According to r2SCAN, B19 TiAu martensite ((001) biaxial strain, ε = +0.5%) has a magnetic moment per atom of 0.6 μB/atom.
According to SCAN+rVV10, Pr2Co3CuB4 (C222) has a magnetic moment per atom of 0.5 μB/atom.
At the PBEsol level, LiFeF4 (Cmmm) shows a magnetic moment per atom of 0.0 μB/atom.
According to rVV10, OsHCl6 (C2/m) (at 2 GPa) has a magnetic moment per atom of 0.0 μB/atom.
According to HISS, MnGa (Cmcm) has a magnetic moment per atom of 2.1 μB/atom.
According to MGGAC, RbOsF6 (R-3m) has a magnetic moment per atom of 0.4 μB/atom.
According to r2SCAN+rVV10, Zr2MoS6 (C2/m) has a magnetic moment per atom of 0.2 μB/atom.
According to vdW-DF2, ScSbNi2O6 (R3) (remark: not the ground state) has a magnetic moment per atom of 0.4 μB/atom.
At the OFR2 level, Co2CuAl (I4/mmm) shows a magnetic moment per atom of 0.6 μB/atom.
At the PBEsol level, CuFeSb (P4/nmm) shows a magnetic moment per atom of 0.7 μB/atom. Measurements on CuFeSb (P4/nmm) find a saturation moment per atom of 0.5667 μB (polycrystal, 2 K, SQUID magnetometry).
According to r2SCAN+SOC, FeSnSi (I4/mmm) has a magnetic moment per atom of 0.4 μB/atom.
According to LDA, BaVNiAs2 (I-4m2) (lattice parameters set to BaVNiP2 values) has a magnetic moment per atom of 0.2 μB/atom.
According to PBEsol+SOC, CoPt (R-3m) has a magnetic moment per atom of 1.0 μB/atom. Experiment gives CoPt (CuAu type, P4/mmm) a saturation moment per atom of 1 μB (0 K, ordered state).
At the vdW-DF-C09 level, rutile VO2 (P4_2/mnm) shows a magnetic moment per atom of 0.3 μB/atom.
According to r2SCAN+D3(BJ), RuNO2F6 (Cmmm) (at 6 GPa) has a magnetic moment per atom of 0.3 μB/atom.
According to r2SCAN, CuSnF6 (P-1) (uniaxially strained by -4.5% along [010]) has a magnetic moment per atom of 0.1 μB/atom.
According to optB88-vdW, Co3PtMn4 (Im-3m) has a magnetic moment per atom of 2.1 μB/atom.
At the PBEsol level, Mn2SnSe4 (Cmmm) shows a magnetic moment per atom of 0.0 μB/atom.
According to PBEsol, Ti4NbCu3 (P4/mmm) (remark: doubtful) has a magnetic moment per atom of 0.2 μB/atom.
At the mBEEF level, V3GaO8 (Cm) (under uniaxial strain of -3.6% in the [010] direction, other dimensions fixed) shows a magnetic moment per atom of 0.2 μB/atom.
According to HISS, MnO (P63mc) (on the lattice of CdO) has a magnetic moment per atom of 2.5 μB/atom.
At the HSE06 level, Nd2Ni2Ga (Immm) shows a magnetic moment per atom of 1.2 μB/atom.
According to PBEsol+SOC, Cu3Au-type MnPt3 ((110) biaxial strain, ε = -0.8%) has a magnetic moment per atom of 1.0 μB/atom. As measured, unstrained MnPt3 (Cu3Au type, Pm-3m) has a saturation moment per atom of 1.03 μB (77 K).
According to optB86b-vdW, Fe3PtB2 (Fmm2) (on the lattice of Fe3NiB2) has a magnetic moment per atom of 1.0 μB/atom.
At the PBEsol level, Ru2Si (P-62m) (lattice parameters set to Pd2Si values) shows a magnetic moment per atom of 0.1 μB/atom.
According to WC, VFeSb (P6_3/mmc) (remark: doubtful) has a magnetic moment per atom of 0.2 μB/atom.
According to PBEsol, L12 MnNi3 (Pm-3m) (uniaxially strained by +2% along [110]) has a magnetic moment per atom of 1.1 μB/atom. Measurements on unstrained MnNi3 (Cu3Au type, Pm-3m) find a saturation moment per atom of 1.1 μB (0 K, ordered state).
At the r2SCAN+rVV10 level, Ir2Ni (P-3m1) (uniaxially strained by +1% along [11-20]) shows a magnetic moment per atom of 0.2 μB/atom.
According to WC, NiRhF6 (R-3) has a magnetic moment per atom of 0.3 μB/atom.
According to rSCAN, VPd2Pt (P4/mmm) (-2.4% biaxial strain in the (100) plane) has a magnetic moment per atom of 0.3 μB/atom.
At the PBEsol level, IrCoNi2Si2 (P4mm) (lattice parameters set to IrPdNi2Si2 values) shows a magnetic moment per atom of 0.2 μB/atom.
At the PBEsol+SOC level, TiAuCl6 (P-1) shows a magnetic moment per atom of 0.1 μB/atom.